Simulation summary

spinel copper cobalt sulfide, silicon substitutional on cobalt, 12.5% Si / LAK / density of states within about 0.4 eV of the Fermi level: 0.398 states/eV per atom
zinc-blende ScN (F-43m), Al substituting for Sc, 1 in 16 / r²SCAN / lattice constant a: 4.841 Å / mean distance from the doped site to its 4 nearest neighbours: 1.948 Å / change in volume per atom: -1.909 %
CuAu-I-type GaSb0.5As0.5 / PBE0 (remark: doubtful: it includes the strain energy of another functional's geometry) / energy of mixing from GaSb and GaAs in the F-43m structure: 33.55 meV/atom
Ni7Si4 (P-6m2, hexagonal), platinum substitutional on nickel (next to 3 Si), 1 in 21 / PBE / density of states within about 0.4 eV of the Fermi level: 0.497 states/eV per atom
CuAgIn2S4 (P-4m2), neutral Ag vacancy, 32-atom cell, from the pure elements / PET-MAD-S 1.6 (machine-learned potential) / formation energy: 0.38 eV
TaMoCN (P-6m2) / PBEsol / density of states within about 0.4 eV of the Fermi level: 0.414 states/eV per atom
Sn2GeSi (R3m), (11-20) surface, 6.4 Å film, hydrogen-capped / optB86b-vdW (remark: doubtful: it includes the strain energy of another functional's geometry) / surface energy relative to the bulk and H2 molecules: 0.517 J/m²
LiSr2Ge3 (Pnnm), neutral Li-on-Ge antisite (4-fold site), 48-atom cell, from the pure elements / MACE-MPA-0 (machine-learned potential) / formation energy: 0.97 eV
rutile germania, neutral missing oxygen atom, under -2% of biaxial strain in the (001) plane, 24-atom cell / HSE06 / calculated widest gap near the Fermi level: 2.084 eV / calculated gap between filled and empty levels: 2.084 eV [experimental value: undoped GeO2 (rutile, P42/mnm): band gap = 4.68 eV (10 K, optical absorption)]
wurtzite AlP (P63mc), neutral Al-on-P antisite, 36-atom cell / LDA (remark: doubtful: the moment doesn't fit the electron count, so bands are partly filled on this k-mesh) / net spin moment of the cell: 0.500 μB / largest spin moment on one atom: 0.187 μB
Ga2InPAs2 (P3m1, trigonal), lead substitutional on indium, 1 in 4 / rSCAN (remark: doubtful: it includes the strain energy of another functional's geometry) / substitution energy: 1.66 eV
RuZrSr2O6 (C2/m, monoclinic) / MACE-MPA-0 (machine-learned potential) / formation energy: -2.58 eV/atom
ordered In0.5Al0.5N (P3m1, trigonal), neutral nitrogen antisite on the aluminum site, 36-atom cell / PBEsol / calculated widest gap near the Fermi level: 0.586 eV / calculated gap between filled and empty levels: 0.586 eV [experimental value: In0.5Al0.5N (alloy, wurtzite, P63mc): optical gap = 2.56 eV (film, sputtered on sapphire, degenerate n-type 10^20-10^21 cm-3, Burstein-Moss shifted)]
GaAl2P3 (P3m1), (11-20) surface, 3.9 Å film / optB88-vdW / ionization potential: 6.05 eV
FeMn, (101) slab, about 8 Å thick ({111} on the underlying cubic axes), with Pt for the outermost Mn / PBE (remark: doubtful: the cells may be in different spin or electronic states, so their differences needn't come from the stated change) / density of states within about 0.2 eV of the Fermi level: 1.116 states/eV per atom
Mg2Zn3S3Se2 (R3m) / SevenNet-0 (machine-learned potential) / shear modulus (Hill average): 23.60 GPa / Young's modulus (Hill average): 62.48 GPa / elastic constant C11: 92.25 GPa / elastic constant C12: 45.38 GPa / elastic constant C13: 37.50 GPa / elastic constant C33: 107.0 GPa
AlN (Fm-3m), (001) surface, 6.1 Å film / PBEsol+D3 / ionization potential: 5.05 eV [experimental value: AlN (P63mc): ionisation energy = 9.5 eV (air-exposed epitaxial film, unchanged after sputter and anneal, synchrotron ARUPS)]
LiC (Immm, orthorhombic), phosphorus substitutional on carbon, 1 in 16 / MACE-MPA-0+D3(BJ) (machine-learned potential) / substitution energy: 0.68 eV
zirconium nitride iodide (R-3m, rhombohedral), 2D slab, 2 layers / r²SCAN+rVV10 / ionization potential: 5.42 eV
AgCu2Sn (Pmn21), (100) surface, 6.7 Å film / PBEsol / mean distance to the nearest neighbour: 2.669 Å / distance between the film's outermost nuclei: 4.879 Å / shortest distance between two atoms: 2.618 Å
cubic europium(II) fluoride / PBEsol / volume: 15.8 Å³/atom [experimental value: volume = 16.23 Å³/atom (diffraction)]
PtSeTe (P3m1, trigonal) / rev-vdW-DF2 / lattice constant a: 3.939 Å / lattice constant c: 5.058 Å
RuGe (Pm-3m, cubic) / r²SCAN (remark: doubtful: it includes the strain energy of another functional's geometry) / formation energy: -0.23 eV/atom
SrCuSb (P63/mmc), (11-20) surface, 8.9 Å film / PBEsol / surface energy: 0.87 J/m2